DFT results

InGaN2 [R-3m]; GGA-PBE; volume per atom: 12 Å³ per atom
TaLaN2O [Fmmm], +1% uniaxial strain along [010]; HSE06@PBE; computed minimum direct band gap: 1.861 eV [measured: unstrained TaLaN2O (alloy, Imma): band gap 2.0 eV (optical measurement)]
CoPdGe2 [Pmn21]; PET-MAD-S 1.6 (machine-learned potential); volume per atom: 15 Å³ per atom
LiMo3Se6 [P-3m1]; rVV10 (remark: doubtful: it includes the strain energy of another functional's geometry); E_f: -0.4 eV atom⁻¹
Bi2SeTe2, sheet; r²SCAN (remark: doubtful); CBM depth below vacuum: 4.8 eV
KTlTeI6 [P42/mmc], at 3 GPa; GLLB-SC; computed Eg: 1.1 eV
orthorhombic OsB2; r²SCAN; lattice constant a: 2.882 angstrom; unit-cell parameter b: 4.694 angstrom; unit cell dimension c: 4.079 angstrom; density ρ: 12.75 g/cc; avg. NN distance rNN: 1.940 angstrom [measured: a = 4.684, b = 2.871, c = 4.075 Å (on the paper's own axes), density 12.83 g/cm³ (orthorhombic, theoretical density)]
rhombohedral AlBiO3 [R3c], started as R3c; MACE-MPA-0 (machine-learned potential); volume per atom: 12 Å³ per atom
AlGaIn3P5 [Imm2]; LAK; computed Eg: 2.1 eV
AgNaClI [P4/mmm]; GGA-PBEsol; volume per atom: 26 Å³ per atom
B2 CsCl, +1.5% biaxial strain in the (001) plane, other dimensions held; GGA-PBE; E(ε) − E(0): 1.535 meV/atom; mean in-plane stress σ∥ (positive = tensile): 0.534 GPa
MoP [P-6m2]; GGA-PBE; E_f: -0.7 eV atom⁻¹
Zn2SSe [P-4m2]; GGA-PBE; bulk modulus B0: 64 GPa
InBNP [R3m]; PBE+D3; volume per atom: 14 Å³ per atom
AgCuCl2 [P4/mmm]; GGA-PBEsol; GH: 8.09 GPa; Hill Young's modulus EH: 23.27 GPa; elastic constant C11: 73.64 GPa; elastic constant C12: 62.24 GPa; elastic constant C13: 55.06 GPa; elastic constant C33: 81.31 GPa
MoWTe4 [P-6m2]; r2SCAN+rVV10; GH: 31.08 GPa; Hill Young's modulus EH: 74.03 GPa; elastic constant C11: 134.1 GPa; elastic constant C12: 29.71 GPa; elastic constant C13: 11.26 GPa
Pt2CuO3 [I4/mmm]; LDA+U; computed Eg: 0.0 eV
Zn2HgCdS4 [P3m1], -2% biaxial strain in the (0001) plane; r²SCAN; computed minimum direct band gap: 1.051 eV
W3TaS2Se6 [P3m1]; rev-vdW-DF2; computed Eg: 0.0 eV
Co2MoTiSi2 [Pmc2_1], at 8 GPa; GGA-PBEsol; longest center-to-vertex distance in the Mo coordination polyhedron: 2.822 angstrom; volumetric change: -3.162 %
AlScYN3 [P3m1]; GGA-PBEsol; elastic constant C33: 428.9 GPa; elastic constant C44: 124.6 GPa
Rh2S3 [R-3c]; vdW-DF; volume per atom: 18 Å³ per atom [measured: Rh2S3 (Pbcn): volume 15.54 Å³/atom (diffraction)]
TaLuO4 [P2_1]; HSE06@PBE; computed Eg: 5.3 eV
AuCu3-type Pd3Mg; GGA-PBE; DOS within ~0.2 eV of EF: 0.976 states/eV per atom; average Fermi velocity: 3.591 10⁵ m/s